Calculated properties

Crystal & Symmetry & Case & Theory & Remark & Refractive index & Birefringence & measured \\
\hline
beryllonite (sodium beryllium phosphate) & - & - & GGA-PBEsol & of the electrons alone, at long wavelengths & 1.60 & 0.0110 & refractive index = 1.56 (beryllonite, single crystal, at 589 nm, single value for birefringent crystal), size of the birefringence = 0.009 (beryllonite, single crystal, at 589 nm) \\
phenakite (beryllium silicate) & - & - & RPBE & of the electrons alone, at long wavelengths & 1.69 & 0.0168 & refractive index = 1.654 (phenacite, at 589 nm, single listed index), size of the birefringence = 0.016 (phenakite, single crystal, at 589 nm) \\
paraelectric antimony sulfide iodide & - & - & PBE+D3 & of the electrons alone, at long wavelengths & 3.31 & 0.892 & SbSI (phase not stated): refractive index = 3.2 (middle principal value) \\
Ba3V4O13 & C2/c & - & HSE & of the electrons alone, at long wavelengths & 1.77 & 0.0423 & - \\
BaGd2ZnO5 & Pnma & on the r2SCAN+rVV10 structure & HSE & on the structure from r²SCAN+rVV10, of the electrons alone, at long wavelengths & 2.03 & 0.0223 & - \\
B1 sodium iodide & - & on the r2SCAN+rVV10 structure & r2SCAN+rVV10 with independent particles and G0W0's gap, at long wavelengths & - & 1.75 & 0.000 & refractive index = 1.77 (single crystal, Tl-activated scintillator) \\
antifluorite magnesium germanide & - & on the r2SCAN structure & HSE & on the structure from r²SCAN, of the electrons alone, at long wavelengths & 3.66 & 0.000 & refractive index = 3.9 (at 550 nm, approximate value) \\
alpha-SnS & Pnma & - & B3LYP & of the electrons alone, at long wavelengths & 2.61 & 0.326 & SnS (Pnma): refractive index = 3.6 (single crystal, doped, infrared reflectivity) \\
Sr2CuO2Cl2 & I4/mmm & on the r2SCAN structure & r2SCAN with independent particles and HSE06's gap, at long wavelengths & - & 1.97 & 0.254 & - \\
tetragonal strontium molybdate & - & - & GGA-PBE & of the electrons alone, at long wavelengths & 1.89 & 0.000630 & refractive index = 1.91 (at 589 nm) \\
K2Mo3O10 (potassium trimolybdate) & C2/c & - & revPBE+D3 & of the electrons alone, at long wavelengths & 1.79 & 0.105 & - \\
triclinic silver dimolybdate & - & - & GGA-PBEsol & of the electrons alone, at long wavelengths & 2.57 & 0.320 & - \\